Crystal, Space group, measured, Functional, Result
C7H4Ag3O5P, P21/c, -, r2SCAN+rVV10, phosphorus electric field gradient (V_zz) -1.45 ×10²¹ V/m²; η_Q(P) 0.61
YZr, Pmmn, -, r²SCAN, formation energy 0.09 eV per atom
Cu5Si, P-62m, -, r²SCAN, B_0 167 GPa
SrPtP2O8, C2/c, -, r2SCAN shifted to the HSE06 gap, static refractive index n(0) 1.86; high-frequency dielectric constant ε_∞ 3.45; n(589 nm) 1.90; birefringence in the long-wavelength limit 0.074; Δn at 589 nm 0.084; reciprocal dispersive power 27
Y4AuGe8, Pmm2, -, r²SCAN, ⟨q_Bader⟩(Y) 1.67 e; ⟨q_Bader⟩(Au) -1.14 e; ⟨q_Bader⟩(Ge) -0.69 e
Rh3Sb, Pm-3m, -, r²SCAN, ε′(633 nm) 3.0; absorptive part ε_2 of the complex permittivity for 633 nm light 55
Au6AgCa2, P-3m1, -, r²SCAN, ρ × λ (worst axis) 19.3 ×10⁻¹⁶ Ω m²
FeScGe, P4/nmm, -, r²SCAN, atomic volume 16.6 A^3/atom
AuBeCsS2, Cmme, -, r2SCAN+rVV10, cesium electric field gradient (V_zz) 5.19 ×10²¹ V/m²; η_Q(Cs) 0.43; magnitude of the Cs quadrupole coupling constant 0.431 MHz; highest Cs NQR frequency 0.090 MHz; beryllium electric field gradient (V_zz) -0.088 ×10²¹ V/m²; η_Q(Be) 0.58
Ir2Y3Si2, Cmcm, -, r²SCAN, Drude plasma energy ħΩ_p 2.81 eV; r.m.s. Fermi speed 3.61 ×10⁵ m/s; ρ_0λ product 24.5 ×10⁻¹⁶ Ω m²; plasma frequency along the direction where it is lowest 1.73 eV; plasma frequency along the direction where it is highest 3.57 eV; product of resistivity and electron mean free path along the most favourable axis 13.8 ×10⁻¹⁶ Ω m²
Ni2SrS4, P21/m, -, HSE, calculated electronic band gap 1.86 eV
CoV2O6, Amm2, CoV2O6 (C2): volume = 11.12 Å³/atom (diffraction), r2SCAN+U, atomic volume 14.8 A^3/atom
MoTiCrO6, P42nm, -, r2SCAN+U shifted to the HSE06 gap, n_o(589 nm) 3.26; index of refraction for c-polarized light (589 nm) 3.16
InPb2LiI6, R3, -, r2SCAN+rVV10, "electron occupation of the 6s subshell per lead atom 2.0; lead 6s band centre (filled states only, valence band top at zero) -7.70 eV; electron occupation of the 6p subshell per lead atom 1.6; electron occupation of the 5s subshell per indium atom 2.0; indium 5s band centre (filled states only, valence band top at zero) -2.72 eV; electron occupation of the 5p subshell per indium atom 1.0"
Zn2CuZr, Cmcm, -, r²SCAN, imaginary part of the interband dielectric function at 3 eV 11; imaginary part of the interband dielectric function at 5 eV 10
In2Ni9Mn, P4/mmm, -, r²SCAN, atomic volume 12.2 A^3/atom